DFT results

Compound  Symmetry  System  observed  Method  Remark  Result
Be$_{2}$HgZn$_{3}$S$_{6}$  #156  -  -  MACE-MPA-0+D3(BJ) (machine-learned potential)  -  stiffness matrix element C44 21.55 GPa; ν (Hill average) 0.336; polycrystalline longitudinal sound velocity 5.123 km/s; transverse elastic wave velocity in the polycrystal 2.549 km/s; Debye temperature from elastic wave velocities 321.5 K
3R-ScAgO$_{2}$  -  -  -  SevenNet-l3i5 (machine-learned potential)  -  stiffness matrix element C44 9.92 GPa; ν (Hill average) 0.379
Cs  #229  -  C44 = 1.48 GPa (bcc, single crystal, 78 K), Poisson's ratio = 0.295  PW91  -  stiffness matrix element C44 1.41 GPa; ν (Hill average) 0.359
LiBiO$_{3}$  #167  -  -  MACE-MPA-0 (machine-learned potential)  -  stiffness matrix element C44 55.79 GPa
CTa$_{2}$  #164  lattice fixed to that of CV$_{2}$  -  PET-MAD-S 1.6 (machine-learned potential)  -  stiffness matrix element C44 230.4 GPa; ν (Hill average) 0.329; polycrystalline longitudinal sound velocity 7.219 km/s; transverse elastic wave velocity in the polycrystal 3.643 km/s; Debye temperature from elastic wave velocities 551.0 K
CoNi$_{2}$Cu  #160  -  -  MACE-MPA-0 (machine-learned potential)  -  stiffness matrix element C44 69.89 GPa; ν (Hill average) 0.303; polycrystalline longitudinal sound velocity 5.814 km/s; transverse elastic wave velocity in the polycrystal 3.091 km/s; Debye temperature from elastic wave velocities 460.2 K
NbAl  P4/mmm  -  -  PBE  -  stiffness matrix element C44 104.0 GPa
SnSi$_{7}$  #115  lattice fixed to that of GeSi$_{7}$  -  SevenNet-0 (machine-learned potential)  -  stiffness matrix element C44 46.18 GPa; ν (Hill average) 0.326; polycrystalline longitudinal sound velocity 7.069 km/s; transverse elastic wave velocity in the polycrystal 3.591 km/s; Debye temperature from elastic wave velocities 436.0 K
SiSn  #186  -  -  LDA  -  stiffness matrix element C44 34.61 GPa; ν (Hill average) 0.231; calculated Vickers hardness (empirical relation) 6.559 GPa; polycrystalline longitudinal sound velocity 5.132 km/s; transverse elastic wave velocity in the polycrystal 3.036 km/s; Debye temperature from elastic wave velocities 338.6 K
TiAgAl  #156  -  -  r²SCAN  -  stiffness matrix element C44 32.98 GPa; ν (Hill average) 0.319; polycrystalline longitudinal sound velocity 5.254 km/s; transverse elastic wave velocity in the polycrystal 2.710 km/s; Debye temperature from elastic wave velocities 354.2 K
B2 CoFe  #221  -  -  PBEsol  doubtful  stiffness matrix element C44 143.3 GPa
CaHgSn2  P4/mmm  -  -  PET-OMat-S (machine-learned potential)  -  stiffness matrix element C44 9.75 GPa; ν (Hill average) 0.336; polycrystalline longitudinal sound velocity 2.840 km/s; transverse elastic wave velocity in the polycrystal 1.410 km/s; Debye temperature from elastic wave velocities 158.2 K
InS  P63/mmc  on the lattice of InSe  -  MACE-MPA-0+D3(BJ) (machine-learned potential)  -  stiffness matrix element C44 4.89 GPa; ν (Hill average) 0.094
TiMnN  #119  -  -  MACE-MPA-0 (machine-learned potential)  -  stiffness matrix element C44 87.50 GPa; ν (Hill average) 0.166; polycrystalline longitudinal sound velocity 5.975 km/s; transverse elastic wave velocity in the polycrystal 3.782 km/s; Debye temperature from elastic wave velocities 550.6 K
TaTe4  P4/mcc  -  -  PET-OMat-S (machine-learned potential)  -  stiffness matrix element C44 8.37 GPa; ν (Hill average) 0.334; polycrystalline longitudinal sound velocity 2.450 km/s; transverse elastic wave velocity in the polycrystal 1.223 km/s; Debye temperature from elastic wave velocities 131.5 K
B2 NiAl  -  -  C44 = 116.8 GPa (single crystal), Poisson's ratio = 0.318 (ultrasonic pulse-echo)  PBE  -  stiffness matrix element C44 117.5 GPa; ν (Hill average) 0.304; polycrystalline longitudinal sound velocity 6.588 km/s; transverse elastic wave velocity in the polycrystal 3.496 km/s; Debye temperature from elastic wave velocities 506.6 K